First-principles data

* IrCo2NiGe2 (P-4m2): DFT-PBE net spin moment 0.48 μB per atom
* cubic LiI: DFT-r2SCAN (remark: doubtful) mean nearest-neighbor separation 2.995 Å, unit-cell parameter a 5.990 Å, average of the 6 shortest interatomic distances from the I site 2.995 Å [expt.: a = 6.012 Å (300 K)]